## monoclinic ordered Sc0.25In0.25Ga0.5N in Pm
DFT-HSE06 results
calculated band gap Eg: 2.56 eV

## trigonal ScGe2SbTe5 in P3m1
rev-vdW-DF2 results
calculated minimum direct band gap: 0.422 eV

## SbVC2, sheet, +2.4% biaxial strain in its plane
optB88-vdW results
lowest zone-centre optic mode frequency (negative when imaginary): 106.7 cm-1

## CoPd3Ni2 in Fd-3m
DFT-PBE results
atomic volume: 13.3 Å³/atom

## orthorhombic IrFeCTe in Pmn21
DFT-PBE results
net magnetization: 0.00 μ_B/atom

## MgCu2-type ErAl2
MACE-MPA-0 (machine-learned potential) results
incompressibility: 78 GPa

## Mg3PbF8 in Pm-3m
PBE0@PBE results
calculated minimum direct band gap: 7.083 eV

## orthorhombic ordered AlP0.4As0.4Sb0.2 in Imm2
DFT (LDA) results
CBM effective mass: 0.37 m_e

## wurtzite GaN in P63mc
DFT (LDA) results
lattice constant a: 3.154 Å
c lattice constant: 5.143 Å
theoretical density: 6.274 g cm⁻³
average nearest-neighbor distance ⟨dNN⟩: 1.929 Å
min. NN distance for Ga: 1.929 Å
measured: a = 3.19 Å (300 K), density 6.1 g/cm³ (wurtzite, 300 K)

## orthorhombic Ag4MnO3 in Ama2
DFT-r2SCAN results
net magnetization: 0.00 μ_B/atom

## Ruddlesden–Popper Li2La2Ti3O10, -0.75% biaxial strain in the (110) plane
DFT-PBEsol results
atomic volume: 11.2 Å³/atom

## tetragonal Ga2AlP3 in I-4m2
GLLB-SC results
calculated band gap Eg: 2.77 eV

## tetragonal ordered CsSnCl1.5I1.5 in P-4m2
DFT-PBE results
CBM effective mass: 0.24 m_e

## tetragonal ScYN2 in P4/mmm
PET-OMat-S (machine-learned potential) results
incompressibility: 170 GPa

## monoclinic CdNiSi2O6 in C2/c
PET-OMat-S (machine-learned potential) results
remark: without LO-TO splitting
highest optical phonon frequency at Γ: 979 cm-1

## SnSi7C8 in Pm
PET-OMAD-S (machine-learned potential) results
incompressibility: 201 GPa

## rhombohedral ordered AlP0.5As0.5 in R3m, +3% uniaxial strain along [0001]
r2SCAN+D4 results
direction-averaged hole mass mh (harmonic mean): 0.306 m_e
E_strained − E_unstrained: 9.016 meV/atom
uniaxial tensile stress (negative in compression): 4.503 GPa

## K4SnO4 in P-1
DFT-PBE results
atomic volume: 21.0 Å³/atom
measured: volume 19.83 Å³/atom (diffraction)

## orthorhombic ZnSiN2 in Pna21, at 5 GPa
DFT (LDA) results
atomic volume: 9.8 Å³/atom

## rhombohedral ordered Al0.5In0.5GaS3 in R3, +3% uniaxial strain along [11-20]
PBE+D3 results
atomic volume: 19.4 Å³/atom

## rhombohedral NiAg in R-3m, +0.5% uniaxial strain along [0001]
DFT-PBE results
mean carrier speed at the Fermi energy: 3.123 10⁵ m/s

## Pb3SSeTe in Cm
DFT-PBE results
remark: doubtful
CBM effective mass: 0.24 m_e

## trigonal TaMoSSe3 in P3m1, -1% biaxial strain in the (0001) plane
PBE+D3(BJ) results
out-of-plane strain ε⊥ for the (0001) orientation: 0.313 %

## orthorhombic WTaSe3Te in Imm2
PBE+D3(BJ) results
atomic volume: 21.7 Å³/atom